Simulation summary

HISS gives tetragonal Al1 Nb3 Ru4 (space group P4/mmm) a calculated band gap of 0.00 eV.
DFT-r2SCAN predicts that GdTlSe2 (space group R-3m) has a calculated band gap of 1.06 eV.
DFT-r2SCAN gives tetragonal Al2 As1 Ga1 Sb2(100) surface (space group I-4m2) (4.2 Å film) a calculated band gap of 1.57 eV.
DFT-HSE06 predicts that the (100) surface of Pb2HgF6 (space group Immm) (8.2 Å film) has a calculated band gap of 4.45 eV.
DFT-HSE06 gives tetragonal Ac1 Br1 O1(100) surface (space group P4/nmm) (10.7 Å film) a calculated band gap of 4.75 eV.
In the lab, bulk Ca1 O3 Sn1 (R-3) shows a band gap of 4.4 eV (powder, optical absorption). DFT-HSE06 gives rhombohedral Ca1 O3 Sn1(10-11) surface (space group R-3) (9.1 Å film) a calculated band gap of 3.80 eV.
DFT-PBEsol gives orthorhombic Al2 La1 Rh1 (space group Cmcm) a calculated band gap of 0.00 eV.
evGW0@PBEsol predicts that CdSbO3 (space group R3) has a calculated band gap of 2.18 eV.
DFT-r2SCAN predicts that rhombohedral Ca2 Ga2 Sr1 Zn2(11-20) surface (space group R-3m) (9.0 Å film) has a calculated band gap of 0.00 eV.
HSE03 gives monoclinic Se3 Tl2 Zr1(010) surface (space group P21/m) (6.0 Å film) a calculated band gap of 1.97 eV.
r²SCAN+SOC gives hexagonal C2 Sb1 Sc4 Te1(11-20) surface (space group P-6m2) (8.6 Å film) a calculated band gap of 0.00 eV.
mBJ gives tetragonal Al2 As1 Hf4 Ni4 Sb1 (space group I-4) a calculated band gap of 0.51 eV.